Calculated properties

According to r2SCAN+U, monoclinic NiTiSiO5 (Cc, #9) has a largest site-resolved magnetic moment of 1.70 μ_B, a μ_0M of 0.00 T and a FM stabilisation energy against the most favourable competing order of -1.4 meV per magnetic atom.

According to r2SCAN+rVV10, CrSn2TaO6 (R3) has a D_calc of 6.07 g/cc, a formation energy with respect to competing phases of 46 meV/atom and a cohesion energy of 5.88 eV per atom.

At the r2SCAN meta-GGA level, tetragonal Tl3Mn4F13 (I4/mmm, #139) shows a largest site-resolved magnetic moment of 4.14 μ_B, a μ_0M of 0.00 T and a FM stabilisation energy against the most favourable competing order of -4 meV per magnetic atom.

At the r2SCAN meta-GGA level, tetragonal NiFeN (P4/mmm, #123) shows a formation energy per atom of 0.0 eV per atom.

At the r2SCAN+U level, rhombohedral MnTcO3 (R32, #155) shows a D_calc of 5.88 g/cc.

At the r2SCAN+rVV10 level, tetragonal MnRhPdIn (I-4m2, #119) shows a D_calc of 10.19 g/cc, a formation energy with respect to competing phases of -8 meV/atom, a cohesion energy of 4.66 eV per atom and a density of states at the Fermi energy of 0.16 per eV per atom.

According to r2SCAN meta-GGA, cubic BeWO4 (F-43m, #216) has a D_calc of 3.58 g/cc, a formation energy with respect to competing phases of 45 meV/atom and a cohesion energy of 6.34 eV per atom.

According to HSE06 hybrid DFT, monoclinic HoScO3 (Cm, #8) (remark: 4f levels left out) has a calculated energy gap of 5.3 eV. In the lab, HoScO3 (Pnma) shows a band gap of 5.95 eV (film, ellipsometry).

According to r2SCAN+U, Li2CoMnO4 (P2/m) has a cell volume per atom of 9 Å3/atom.

At the r2SCAN+rVV10 level, monoclinic AgCuSe (C2/m, #12) shows a calculated energy gap of 0.0 eV.

At the r2SCAN meta-GGA level, MgAl6P6Te (Cmc21) shows a D_calc of 2.69 g/cc and a cohesion energy of 4.01 eV per atom.

According to r2SCAN+U+rVV10, FeBr3 (R-3c) has a net magnetization of 0.0 Bohr magnetons per atom.

According to r2SCAN meta-GGA, triclinic AcBC2N2 (P-1, #2) has a D_calc of 5.24 g/cc, a formation energy with respect to competing phases of 587 meV/atom and a cohesion energy of 6.16 eV per atom.

According to r2SCAN meta-GGA, orthorhombic Mo5O2F13 (Cmmm, #65) has a net magnetization of 0.0 Bohr magnetons per atom.

At the r2SCAN+U level, CaNiMn2O6 (Cmmm) shows a formation energy per atom of -2.0 eV per atom.

According to r2SCAN+U, orthorhombic Cs2CaFeHf2F14 (Amm2, #38) has a formation energy per atom of -3.7 eV per atom.

At the r2SCAN meta-GGA level, monoclinic Na2Mn(SO4)F2 (C2/c, #15) shows a formation energy per atom of -2.2 eV per atom.

At the HSE06 hybrid DFT level, KCuCl3 (Cmcm) shows a calculated E_g^dir of 2.54 eV.

According to r2SCAN+rVV10, cubic K2AgBiCl6 (Fm-3m, #225) has a D_calc of 3.36 g/cc, a formation energy with respect to competing phases of 81 meV/atom and a cohesion energy of 3.07 eV per atom.

According to r2SCAN meta-GGA, monoclinic UAu2Bi7 (C2/m, #12) has a cell volume per atom of 33 Å3/atom.

At the r2SCAN meta-GGA level, hexagonal Tc2N (P63/mmc, #194) shows a cell volume per atom of 11 Å3/atom.

At the r2SCAN with independent particles and G0W0's gap, at 589 nm level, BaSi5PN9 (Cm) (gap: G0W0, wavelength: 589, thickness: 500) shows a n at 589 nm (for ħω < direct E_g) of 1.98 and a birefringence Δn at 589 nm for a photon energy below the direct gap of 0.041.

At the r2SCAN meta-GGA level, U2N3 (P-3m1) shows a D_calc of 12.54 g/cc, a cohesion energy of 6.70 eV per atom and a density of states at the Fermi energy of 0.35 per eV per atom. Measurements on U2N3 (P-3m1) find a density of 12.46 g/cm³ (β, La2O3 type, X-ray density).

According to DFT (PBE), tetragonal BaOs4B4 (P42/n, #86) has a bulk modulus B_0 of 228 GPa.

At the r2SCAN meta-GGA level, tetragonal BaPtPbF (P4/nmm, #129) shows a bulk modulus B_0 of 44 GPa.

According to HSEsol, NaMgSb (P4/nmm) has a formation energy per atom of -0.6 eV per atom.

At the r2SCAN meta-GGA level, tetragonal Lu2Pt2Pb (P42/mnm, #136) shows a D_calc of 14.77 g/cc, a formation energy with respect to competing phases of -9 meV/atom, a cohesion energy of 5.68 eV per atom and a density of states at the Fermi energy of 0.43 per eV per atom.

According to DFT (PBE), tetragonal CuMnCl4 (I-4, #82) has a net magnetization of 0.7 Bohr magnetons per atom.

According to HSEsol, orthorhombic CsLi2Bi (Pmmn, #59) has a calculated energy gap of 0.9 eV.

According to r2SCAN+rVV10, trigonal PtTh2F2 (P-3m1, #164) has a formation energy per atom of -2.6 eV per atom.

According to r2SCAN meta-GGA, cubic RbMoO3 (Fd-3m, #227) (NM calculation) has a D_calc of 5.17 g/cc, a cohesion energy of 5.00 eV per atom and a density of states at the Fermi energy of 1.333 per eV per atom.

According to r2SCAN meta-GGA, ZnNi(CN)4 (P42/mcm) has a cell volume per atom of 18 Å3/atom.